DFT results

crystal, space group, system, experiment, theory, remark, result
Au7AgPdSn3, Imm2, -, -, r²SCAN, -, ρ 14.51 g/cm^3; mean nearest-neighbour (NN) spacing 2.923 angstrom; a 4.233 angstrom; cell parameter along the b axis 4.255 angstrom; unit-cell edge length c 24.77 angstrom; average distance from the Pd site to its 12 nearest neighbors 2.940 angstrom
Sc8Ru6CoRh, Cmmm, +1.5% uniaxial strain along [010], -, r²SCAN, -, electronic density of states near the Fermi level (within about 0.4 eV) 0.689 states/eV per atom; energy relative to the unstrained structure 2.292 meV atom⁻¹; uniaxial stress (tension positive) 3.164 GPa
MnFe3Co3Pt, P4mm, -, -, PET-OMat-S (machine-learned potential), not the ground state; without LO-TO splitting, highest optical phonon frequency at Γ 284 1/cm
Cu3Au-type VPt3, -, -, VPt3 (I4/mmm): formation enthalpy = -110 kJ/mol (direct synthesis calorimetry at 1473 K), MACE-MPA-0 (machine-learned potential), -, formation energy -0.44 eV/atom